Calculated properties

At the HSE06 hybrid DFT level, Ba2CdO3 (C2/c) (on the lattice of Ba2ZnO3) shows a calculated energy gap of 3.7 eV.

According to SOGGA11, KRbNa2S2 (P4mm) has a frequency of the lowest Γ-point optical mode (negative values denote imaginary frequencies) of 27.74 cm-1, a one-third of the trace of the high-frequency dielectric tensor of 3.728, a mean long-wavelength refractive index of 1.931 and a Δn (ne − no) of -0.054.

At the rVV10 level, CoPb2I6 (C2/m) shows a largest atomic spin magnetic moment of 2.411 μB.

At the DFT (PBEsol) level, CdCo2P2 (#139) (+0.75% biaxial strain in the (100) plane) (remark: without LO-TO splitting) shows a highest phonon wavenumber at q = 0 (without LO–TO splitting) of 468 cm-1.

At the MACE-MPA-0 (machine-learned potential) level, Zr4PtCu (#65) shows a frequency of the lowest Γ-point optical mode (negative values denote imaginary frequencies) of 39.25 cm-1.

According to HSE06+D3(BJ), In4TeSe2S (#8) (-3% biaxial strain in the (100) plane) has a calculated energy gap of 1.7 eV.

At the rMGGAC level, NaSrP (#216) shows an electron effective mass of 0.83 m0.

At the DFT (PBEsol) level, Cd2HgZnTe4 (#115) shows a Debye characteristic temperature from elastic data of 164.7 K.

According to r2SCAN meta-GGA, MoIr5 (#65) (at 4 GPa) has a frequency of the lowest Γ-point optical mode (negative values denote imaginary frequencies) of 102.3 cm-1.

At the GFN1-xTB (tight binding) level, Ga4PAs2Sb (P-42m) shows an elastic stiffness constant C44 of 34.63 GPa, a polycrystalline Poisson's ratio ν (Hill average) of 0.297, a hardness (Vickers, empirical estimate) of 4.217 GPa, a longitudinal wave speed cL in a polycrystal of 4.463 km/s, a transverse acoustic velocity vT in polycrystalline form of 2.396 km/s and a Debye characteristic temperature from elastic data of 273.1 K.

At the rev-vdW-DF2 level, B2 RhAl (Pm-3m) (-3% biaxial strain in the (110) plane) shows a V/N of 13 Å^3/atom.

At the OFR2 level, AuAs (Imma) shows an enthalpy of formation of 0.0 eV atom⁻¹.

According to optPBE-vdW, Sc3In2GaN6 (#156) has a compression modulus of 132 GPa.

At the r²SCAN+D3(BJ) level, BaYF5 (#123) (-1.5% biaxial strain in the (001) plane) shows an E_strain of 4.189 meV atom⁻¹ and a mean biaxial stress (tension positive) of -3.286 GPa.

At the vdW-DF2 level, CsKRb2Mg4As4 (#107) shows an enthalpy of formation of -0.7 eV atom⁻¹.

At the SevenNet-l3i5 (machine-learned potential) level, NiSc (Cmcm) shows an enthalpy of formation of -0.5 eV atom⁻¹. In the lab, NiSc (Pm-3m) shows a formation enthalpy of -89.3 kJ/mol, or -0.463 eV per atom (give or take 0.024, by direct synthesis calorimetry).

According to rMGGAC, ZrV2B6 (#191) (on the lattice of NbV2B6) (remark: doubtful: the run may have ended in a false, metastable or unconverged electronic or spin state) has a density of states within about 0.2 eV of the Fermi energy of 0.359 states/eV per atom.

According to HSE06 hybrid DFT, SnSi7C2Ge6 (#44) has a V/N of 19 Å^3/atom.

At the HSE06 hybrid DFT level, K4Be4AsP3 (#44) shows an enthalpy of formation of -0.5 eV atom⁻¹.

According to DFT (PBEsol), LiRuAs2O6 (#146) (remark: not the ground state) has a calculated energy gap of 0.2 eV.

According to PBEsol on HSE06 bands + spin-orbit coupling, Al2BP3 (#119) (+6.75% shear strain between [110] and [001]) has a direction-averaged hole drift mobility at 300 K of 378.4 cm² V⁻¹ s⁻¹.

At the HSE06 hybrid DFT level, ZrIr2Pt (#123) shows an elastic stiffness constant C13 of 202.4 GPa, an elastic stiffness constant C33 of 461.3 GPa, an elastic stiffness constant C44 of 215.6 GPa, a polycrystalline Poisson's ratio ν (Hill average) of 0.241, a longitudinal wave speed cL in a polycrystal of 5.402 km/s and a transverse acoustic velocity vT in polycrystalline form of 3.154 km/s.

At the DFT (PBEsol) level, CsIrSe2 (#194) shows an elastic stiffness constant C13 of 36.73 GPa, an elastic stiffness constant C33 of 77.09 GPa, an elastic stiffness constant C44 of 31.60 GPa, a polycrystalline Poisson's ratio ν (Hill average) of 0.266, a longitudinal wave speed cL in a polycrystal of 3.666 km/s and a transverse acoustic velocity vT in polycrystalline form of 2.069 km/s.

According to MACE-MPA-0 (machine-learned potential), Ti4NbCo (#123) (+2.25% shear strain between [001] and [100]) (remark: doubtful: it relaxed to a cell whose proportions differ from the given one's by over 8%) has an E_strain of 0.739 meV atom⁻¹ and a tangential stress of 0.664 GPa.

According to AM05, Sc2ZrTiAg8 (#139) (remark: doubtful: it includes the strain energy of another functional's geometry) has an enthalpy of formation of -0.2 eV atom⁻¹.

According to r2SCAN meta-GGA, SrAg2SnSi (#107) (remark: without LO-TO splitting) has a highest phonon wavenumber at q = 0 (without LO–TO splitting) of 285 cm-1.

According to PET-OMat-S (machine-learned potential), Zr2WC2 (#160) has a frequency of the lowest Γ-point optical mode (negative values denote imaginary frequencies) of 106.2 cm-1.

At the r²SCAN0+SOC level, Cd4MgS4Se (#160) shows a V/N of 25 Å^3/atom.

At the PBE0 level, In4BAs5 (I-4) shows a calculated energy gap of 1.4 eV.

According to r2SCAN meta-GGA, MgZrIrIn (#216) (+3% uniaxial strain along [110], other dimensions held) has an average nearest-neighbor distance ⟨dNN⟩ of 2.848 Å, a distance from iridium to the closest atom in its first coordination shell of 2.839 Å and a maximum first-shell bond length around iridium of 2.931 Å.

At the PBEsol+DMFT level, NbHf3C4 (#47) shows a highest long-lived on-site d-electron moment in the paramagnetic (PM) phase of 0.000 μB, a largest equal-time local magnetic moment of any d shell of 1.640 μB and a quasi-particle mass in units of the bare band mass of 1.019.

At the DFT-LDA level, Al2Ga2SbAs3 (Pmm2) shows a V/N of 24 Å^3/atom.